CuAg2Sn in Fm-3m, no. 225 (using the LiAg2Sn cell parameters) was studied in LAK, where its density of states within about 0.2 eV of the Fermi level equals 0.235 states/eV per atom and its mean Fermi velocity equals 11.58 10⁵ m/s. AlB2-type LuB2 in P6/mmm was studied in PET-OMAD-S (machine-learned potential), where its volume equals 10.9 Å³/atom. Measurements on it find a volume of 11.26 Å³/atom (diffraction). body-centered cubic Ba was studied in PBEsol, where its density of states within about 0.4 eV of the Fermi level equals 1.405 states/eV per atom, its Drude plasma energy (mean over directions) equals 3.054 eV and its resistivity times mean free path, ρλ (mean over directions) equals 22.44 10⁻¹⁶ Ω m². Li in Im-3m (at 1 GPa) was studied in PBEsol, where its computed band gap equals 0.00 eV. As measured, Li (bcc, Im-3m) at ambient pressure has a band gap of 0 eV (a metal, no gap).